Simulation summary

Task: estimate the DFT-HSE06 result for Nb substituting for Hf in HfPdSi (space group Pnma) (1 in 8).
Answer: calculated gap between filled and empty levels 0.000 eV

Experimentally, bulk AgGaTe2 (I-42d) has a band gap of 1.36 eV.
Q: What does r²SCAN+SOC give for a (11$\bar{2}$0) slab of rhombohedral silver gallium ditelluride (AgGaTe$_2$) (space group R3m) (11.1 Å film)?
A: The calculated smallest direct gap is 0.408 eV.

Q: What does DFT-HSE06 give for a (11$\bar{2}$0) slab of rhombohedral scandium sesquitelluride (Sc$_2$Te$_3$) (space group R$\bar{3}$) (3.5 Å film)?
A: The calculated smallest direct gap is 1.624 eV.

Task: estimate the HISS result for monoclinic Rb$_3$As$_2$(1 1 0) (space group C2/c) (6.3 Å film).
Answer: density of states within about 0.2 eV of the Fermi level 0.508 states/eV per atom

Task: estimate the DFT-r2SCAN result for $\mathrm{Pb_{Mg}}$ (14-fold site) in tetragonal AgMg$_3$Ba$_4$ (space group P4/mmm) (1 in 12) (remark: doubtful).
Answer: substitution energy -1.54 eV

Q: What does DFT-r2SCAN give for $\mathrm{Sn_{Al}}$ (site 1 of 3) in tetragonal Al$_4$In$_3$MgSr$_2$ (space group P$\bar{4}$m2) (1 in 16)?
A: The density of states within about 0.4 eV of the Fermi level is 0.253 states/eV per atom.

Task: estimate the optB88-vdW result for monoclinic ZnSr$_2$GeN(0 1 0) (space group P2$_1$/m) (5.6 Å film).
Answer: calculated band gap 0.00 eV

Q: What does r²SCAN+D3(BJ)-ATM give for $\mathrm{Ge_{In}}$ in a sheet of indium(II) sulfide (InS) (1 in 18) (remark: doubtful)?
A: The net spin moment of the cell is 0.500 μB and the largest spin moment on one atom is 0.074 μB.

Task: estimate the DFT-PBEsol result for monoclinic VNb$_5$(0 1 0) (space group C2/m) (20.4 Å film).
Answer: mean distance to the nearest neighbour 2.713 Å, distance between the film's outermost nuclei 17.95 Å and shortest distance between two atoms 2.626 Å

Q: What does DFT-PBEsol give for P substituting for S (site 5 of 6) in HgZn5S6 (space group P3m1) (1 in 24) (remark: doubtful: the moment doesn't fit the electron count, so bands are partly filled on this k-mesh)?
A: The net spin moment of the cell is 0.556 μB and the largest spin moment on one atom is 0.108 μB.

Task: estimate the r²SCAN+D3(BJ) result for rhombohedral Bi$_{16}$Se$_{11}$Cl (space group R3m).
Answer: lattice constant a 8.623 Å and lattice constant c 40.16 Å

Q: What does DFT-PBEsol give for $\mathrm{Ta_{Bi}}$ in tetragonal BiY$_2$O$_2$ (space group I4/mmm) (1 in 5)?
A: The density of states within about 0.4 eV of the Fermi level is 0.369 states/eV per atom.

Task: estimate the TM result for Fe4AsPO11 (space group P1) (remark: not the ground state).
Answer: largest spin moment on one atom 4.066 μB

Task: estimate the DFT-HSE06 result for $\mathrm{v_{Ga}}$ (q = 0) (site 3 of 3) in orthorhombic Ga$_8$RhSc$_2$ (space group Cmmm) (33-atom cell, from the pure elements) (remark: doubtful: it includes the strain energy of another functional's geometry).
Answer: defect formation energy 1.36 eV

Task: estimate the DFT-r2SCAN result for cubic AlCo$_2$Si (space group Fm$\bar{3}$m).
Answer: lattice constant a 5.570 Å

Task: estimate the DFT-r2SCAN result for $\mathrm{Bi_{Ti}}$ (3-fold site) in trigonal Mo$_2$Ti$_2$S$_7$Te (space group P3m1) (1 in 8) (remark: doubtful).
Answer: net spin moment of the cell 1.27 μB

Task: estimate the r²SCAN+rVV10 result for $\mathrm{v_{O}}$ (q = 0) (next to 2 Ti) in trigonal AlTi$_2$Sr$_3$O$_9$ (space group P$\bar{3}$m1) (45-atom cell).
Answer: density of states within about 0.4 eV of the Fermi level 0.269 states/eV per atom

Task: estimate the DFT-PBEsol result for monoclinic Pb$_6$S$_2$SeTe$_3$ (space group C2/m).
Answer: lowest optical phonon at the zone centre (negative if imaginary) 35.47 cm⁻¹

Q: What does DFT-HSE06 give for tetragonal ZnAu$_2$At$_4$(1 0 1) (space group I$\bar{4}$2m) (5.7 Å film)?
A: The electron affinity is 2.70 eV.

Q: What does DFT-PBEsol give for monoclinic Si$_3$Ge$_2$Sn (space group Cm)?
A: The volume is 23.0 Å³ per atom.

Task: estimate the DD-RSH-CAM result for $\mathrm{As_{P}}$ in monoclinic iron(III) phosphate (FePO$_4$) (space group C2) (1 in 4).
Answer: calculated widest gap near the Fermi level 7.904 eV, calculated gap between filled and empty levels 7.904 eV, net spin moment of the cell 0.000 μB and largest spin moment on one atom 4.298 μB

Q: What does r²SCAN+D4+SOC give for $\mathrm{Zn_{In}}$ (site 1 of 4) in triclinic GaIn$_4$P$_2$Sb$_3$ (space group P1) (1 in 16) (remark: doubtful: it includes the strain energy of another functional's geometry)?
A: The substitution energy is 0.30 eV.

Q: What does HSE12 give for SrPtIn (space group P31m)?
A: The density of states within about 0.4 eV of the Fermi level is 0.390 states/eV per atom.

Q: What does DFT (LDA) give for cubic InNiCoHf (space group F$\bar{4}$3m)?
A: The net moment is 0.12 μB per atom.